Computed values

crystal & space group & case & experiment & method & remark & result \\
\hline
hexagonal WSi2 & - & ε_biax = -1.2% in the (0001) plane & WSi2 (I4/mmm): highest zone-centre phonon 450 cm⁻¹ (film, Raman scattering) & DFT (PBE) & without LO-TO splitting & highest zone-center phonon frequency 422 cm⁻¹ \\
Cr3Si-type Mo3Si & - & - & - & DFT (PBE) & doubtful & density of states within about 0.2 eV of the Fermi level 0.511 states/eV per atom \\
Mn5CdSe & P4/mmm & - & - & DFT (PBEsol) & - & volume 14.2 Å³ per atom \\
half-Heusler ScAuSn & - & - & - & DFT (PBEsol) & - & calculated smallest direct gap 1.382 eV \\
Bi2TeI & R-3m & ε_biax = +1.5% in the (0001) plane & - & PBE+D3(BJ) & - & volume 37.0 Å³ per atom \\
TiMoN2 & P3m1 & - & - & PET-MAD-S 1.6 (machine-learned potential) & - & formation energy -0.95 eV per atom \\
ZrCl4 & P2/c & - & - & PBE+D3(BJ) & - & mean distance from the Zr site to its 6 nearest neighbours 2.501 Å \\
Ga4SbAs3 & P-43m & on the lattice of In4SbAs3 & - & GFN1-xTB (tight binding) & - & shear modulus (Hill average) 20.57 GPa; Young's modulus (Hill average) 48.30 GPa; elastic constant C11 47.42 GPa; elastic constant C12 13.36 GPa; elastic constant C44 23.33 GPa; Poisson's ratio (Hill average) 0.174 \\
Na6SiSe & P-6m2 & - & - & MACE-MPA-0 (machine-learned potential) & - & elastic constant C44 7.20 GPa \\
LaFePtSn2 & I-4m2 & - & - & DFT (PBEsol) & - & density of states within about 0.2 eV of the Fermi level 0.927 states/eV per atom; spin polarisation near the Fermi level -47.19 %; largest spin moment on one atom 2.478 μB \\
Pb2TiRuO6 & I4/m & -0.8% uniaxial strain along [001] & - & DFT (r2SCAN) & - & volume 12.2 Å³ per atom \\
B3N2Sb & P31m & - & - & rev-vdW-DF2 & - & mean electron effective mass 0.31 electron masses \\
Cu3Au-type MnZn3 & - & spin-restricted & - & RPBE & doubtful & density of states within about 0.4 eV of the Fermi level 0.918 states/eV per atom \\
AuCu3-type LaPb3 & - & ε_biax = +1% in the (001) plane & unstrained LaPb3 (Pm-3m): volume 30.16 Å³/atom (diffraction) & DFT (PBEsol) & - & volume 29.2 Å³ per atom \\
SnPtS2Se2 & Pm & - & - & PBE+D3(BJ) & - & lattice constant a 6.415 Å; lattice constant b 3.709 Å; lattice constant c 10.81 Å; density 6.919 g/cm³; mean distance to the nearest neighbour 2.540 Å; β of the conventional cell 90.04 ° \\
ZrTiPd2Sn2 & P-4m2 & - & - & DFT (PBE) & - & volume 20.9 Å³ per atom \\
FeZnTe2 & P-4m2 & uniaxial [110] strain of +2.4% & - & rev-vdW-DF2 & - & mean transverse strain -0.804 % \\
AgSbSe2 & P4/mmm & - & - & DFT (PBE) & - & density of states within about 0.2 eV of the Fermi level 0.290 states/eV per atom \\
ZrTi2N3 & Immm & - & - & PW91 & - & calculated band gap 0.00 eV \\
TiWAlC & P-3m1 & - & - & DFT-LDA & - & volume 13.0 Å³ per atom \\
Hf3Ti2NbN6 & Amm2 & - & - & PET-MAD-S 1.6 (machine-learned potential) & - & volume 10.9 Å³ per atom \\
BaCoFeAs2 & I-4m2 & ε_biax = -2% in the (001) plane & - & DFT (PBEsol) & - & strain normal to the (001) plane 2.224 % \\
TaRuO4 & Cmmm & - & - & DFT-LDA & - & volume 10.7 Å³ per atom \\
FeCoNi2 & C2/m & - & - & MEAM (force field) & - & lowest optical phonon at the zone centre (negative if imaginary) 145.0 cm⁻¹ \\